Computed values

At the PET-MAD-S 1.6 (machine-learned potential) level, tetragonal Al2CuTi2 in I4mm, No. 107 shows a volume of 15 Å³/atom.
According to PET-OMAD-S (machine-learned potential), rhombohedral SnCdK2Br6 in R3, No. 146 has a volume of 34 Å³/atom.
According to rev-vdW-DF2, trigonal CaB2F8 in P-3m1, No. 164 (-0.8% biaxial strain in the (0001) plane) has a volume of 12 Å³/atom. Experiment gives unstrained CaB2F8 (Pbca) a volume of 12.56 Å³/atom (diffraction).
At the WC level, cubic Ru3Ge in Fm-3m, No. 225 shows a volume of 14 Å³/atom.
At the r2SCAN level, monoclinic Sc3S4 in C2/m, No. 12 shows a volume of 20 Å³/atom.
According to PET-OMat-S (machine-learned potential), Pb4Sn3S7 in Imm2 (-4.5% uniaxial strain along [100]) has a volume of 26 Å³/atom.
According to PBEsol, monoclinic Zn4Cu2La3 in C2/m, No. 12 has a volume of 21 Å³/atom.
At the SevenNet-l3i5 (machine-learned potential) level, trigonal Zn2LaSrSi2 in P-3m1, No. 164 (+0.75% biaxial strain in the (0001) plane) shows a volume of 24 Å³/atom.